Simulation summary

Q: What does mTASK give for Hg2 Mg1 S3 (No. 9) (under uniaxial strain of -1.2% in the [010] direction)?
A: The theoretical lowest direct band-gap energy E_dir is 1.990 eV.

Q: What does HSE12s give for TiTe3 (P4/mmm)?
A: The theoretical band gap Eg is 0.00 eV.

Q: What does r2SCAN give for Ag1 Cu1 Ga4 Ni6 (No. 139) (+2% biaxial strain parallel to (100))?
A: The V/N is 12.3 A^3/atom.

Task: estimate the LDA result for CoGe2 (cobalt digermanide) (No. 139).
Answer: theoretical band gap Eg 0.00 eV
Experimentally, CoGe2 (phase not stated) has a band gap of 0 eV (metallic, no gap).

Task: estimate the PBEsol result for MnSTe (F-43m).
Answer: G_Hill 38.70 GPa, Hill-averaged Young's modulus 98.49 GPa, single-crystal elastic constant C11 113.2 GPa, single-crystal elastic constant C12 51.63 GPa, single-crystal elastic constant C44 45.10 GPa and Hill-averaged Poisson ratio 0.273

Q: What does PBEsol give for Bi1 F6 Sr1 (No. 166) (under an applied pressure of 8 GPa)?
A: The V/N is 13.4 A^3/atom.

Task: estimate the MS-PBEl result for Co7 Hf1 (No. 187).
Answer: magnetization M 1.16 μB per atom
In the lab, Co7 Hf1 (hexagonal) shows a saturation moment per atom of 0.997 μB.

Task: estimate the PBEsol+D3(BJ)+SOC result for Cs2AgCuTe2 (P-6m2).
Answer: theoretical lowest direct band-gap energy E_dir 0.235 eV

Task: estimate the PBEsol result for Bi1 Cu1 Fe1 (No. 129) (remark: doubtful).
Answer: MCA energy (positive for easy-axis anisotropy) -0.226 meV atom⁻¹ and volumetric magnetocrystalline anisotropy Kmc (positive for easy axis, negative for easy plane) -2.159 MJ/m³

Q: What does r2SCAN give for orthorhombic lanthanum titanium trioxide (No. 62)?
A: The V/N is 12.3 A^3/atom.
In the lab, it shows a volume of 12.52 Å³/atom (diffraction).

Task: estimate the r2SCAN+rVV10 result for Pt1 Se3 Te1 Zr1 (No. 8) (under an applied pressure of 1.5 GPa).
Answer: electronic DOS in a window of about ±0.2 eV centered on the Fermi energy 0.214 states/eV per atom

Task: estimate the N12 result for Ag2 Mg1 Mn1 O4 (No. 10).
Answer: magnetization M 0.38 μB per atom

Task: estimate the HSE06 result for Fe3 Ir2 Ni3 Pt4 (No. 10) (remark: doubtful: it includes the strain energy of another functional's geometry).
Answer: formation energy from the elements -0.39 eV/atom

Q: What does HSE06 give for Cu4SnGeTe6 (Cm)?
A: The electronic DOS in a window of about ±0.4 eV centered on the Fermi energy is 0.075 states/eV per atom.

Q: What does SevenNet-0 (machine-learned potential) give for rutile VO2 (P42/mnm) (+3.6% shear strain between [110] and [001])?
A: The elastic strain energy is 1.718 meV atom⁻¹ and the shear stress τ is 0.697 GPa.

Task: estimate the HSE06 result for Cd4 S1 Sb2 (No. 139) (remark: doubtful: it includes the strain energy of another functional's geometry).
Answer: formation energy from the elements 0.03 eV/atom

Task: estimate the PBEsol result for Zr3Si5C8 (P3m1).
Answer: V/N 12.5 A^3/atom

Q: What does r2SCAN+D3(BJ) give for C7H5Br2NO2 (P-1)?
A: The longest H–X distance (X = first-shell neighbor) is 1.088 Å.

Task: estimate the PBEsol result for Al1 As4 In4 Sb1 (No. 44) (remark: without LO-TO splitting).
Answer: highest Γ-point phonon frequency 327 cm⁻¹

Q: What does r2SCAN give for Al1 Ni1 Ru2 (No. 123)?
A: The mass density is 9.444 g/cm^3, the mean nearest-neighbor separation is 2.542 Å, the cell parameter a is 4.142 Å, the lattice parameter c is 2.949 Å and the average distance from the Ni site to its 8 nearest neighbors is 2.542 Å.

Q: What does PBEsol give for scheelite-type yttrium orthovanadate (+2.4% biaxial strain parallel to (100))?
A: The V/N is 11.9 A^3/atom.
Experiment gives unstrained YVO4 (I41/amd) a volume of 13.28 Å³/atom (diffraction).

Task: estimate the HSEsol result for pyrite-type GeN2 (+0.5% biaxial strain parallel to (001)).
Answer: theoretical lowest direct band-gap energy E_dir 4.234 eV

Q: What does vdW-DF-C09 give for Al2 Br1 I1 (No. 12)?
A: The mh* (harmonic average over directions) is 0.265 m_0.

Task: estimate the MACE-MPA-0 (machine-learned potential) result for Ge2 Hf1 Ni1 Pd2 (No. 115).
Answer: V/N 16.2 A^3/atom